Simulation summary

At the HSE06 level, Na2ZnGe2S6 in Cc shows a lattice constant a of 7.422 Å, a lattice constant b of 12.489 Å, a lattice constant c of 11.691 Å and a cell angle β of 102.67 degrees. At the vdW-DF2 level, B2 YAg shows a volume of 25.8 Å³/atom. Experimentally, YAg (Pm-3m) has a volume of 23.70 Å³/atom (diffraction). At the r2SCANh level, C14 ZrAl2 in P63/mmc shows a volume of 17.5 Å³/atom. At the HSE06+D3 level, SbTeI in C2/m shows a calculated least direct gap of 1.44 eV. According to MS2, Rb(H2SeO3)(HSeO3) in P212121 has an energy of formation of -1.05 eV/atom. According to revPBE, NaV2O4 in C2/c has an energy of formation of -2.12 eV/atom. At the r2SCAN+rVV10 level, IrSi3 in P63mc shows an energy of formation of 0.10 eV/atom. At the r²SCAN level, corundum-type Mg4Ta2O9 (geometry from r2SCAN plus rVV10 nonlocal correlation) shows an electronic permittivity of 3.59. At the revPBE level, rutile (TiO2) shows an electronic permittivity of 7.82. Measurements on it find an electronic permittivity of 7 (rutile). At the r2SCAN0 level, cubic perovskite CsCaCl3 in Pm-3m shows a volume of 31.6 Å³/atom. At the GLLB-SC level, tetragonal TlInTe2 in I4/mcm (geometry from r2SCAN plus rVV10 nonlocal correlation) shows a calculated band gap of 0.98 eV. When TlInTe2 (I4/mcm) is measured, the band gap is 0.86 eV (indirect). At the PBE+D3 level, jeppeite (K2Ti6O13) shows an energy of formation of -2.96 eV/atom.